Simulation summary

antifluorite Ca₂Si / DFT (LDA) / calculated band gap Eg 0.51 eV; vs expt.: Ca2Si (Pnma): band gap = 0.9 eV (298 K)
LiAuS (space group Fddd), +3% biaxial strain in the (100) plane / HSE06@PBE / calculated band gap Eg 2.11 eV
ordered Sn₀.₅Ge₀.₁₂₅Si₀.₃₇₅ (space group R3m), +0.5% biaxial strain in the (0001) plane / DFT-r2SCAN / calculated band gap Eg 0.00 eV
Ga₃Sc₂YN₆ (space group Cm) / PW91 / calculated band gap Eg 0.99 eV
columbite TiO₂, +3% biaxial strain in the (010) plane / DFT-PBE / calculated band gap Eg 2.18 eV; vs expt.: TiO2 (Pbcn): band gap = 3.18 eV (powder, nanostructure, valence-loss EELS and UV-VIS diffuse reflectance)
GaIn₃TeSe₃ (space group Pm), -0.75% biaxial strain in the (001) plane / r²SCAN+D3(BJ) / calculated band gap Eg 0.79 eV
BiNaTeSe (space group P3m1), P3m1 order with 50% unlike pairs / HSE06@PBE / calculated band gap Eg 1.02 eV
bridgmanite (MgSiO₃) (space group Pnma) / mBJ / calculated band gap Eg 7.27 eV; vs expt.: MgSiO3 (enstatite, Pbca): band gap = 8.8 eV (300 K, normal-incidence specular reflectance)
ordered Sc₀.₂₅Al₀.₇₅N (space group P3m1) / DFT-HSE06 / calculated band gap Eg 4.35 eV
zinc-blende AlSb / DFT-PBEsol / calculated band gap Eg 1.21 eV; vs expt.: band gap = 1.65 eV (zincblende)
Sc₅BN₆ (space group P3m1) / DFT-PBE / calculated band gap Eg 1.50 eV
FeVSe2Te2, sheet / DFT-PBEsol / calculated band gap Eg 0.00 eV